Computed values

MgZnO2 (P-4m2), (001)-plane biaxial strain: -0.75%; HSE06@PBE; calculated bandgap 3.6 eV; vs experiment: MgZnO2 (alloy, P63mc): band gap = 4.5 eV (film)
CaPbTi2O6 (P4/mmm), P = 2 GPa; LDA; volume per atom 11 Å³ per atom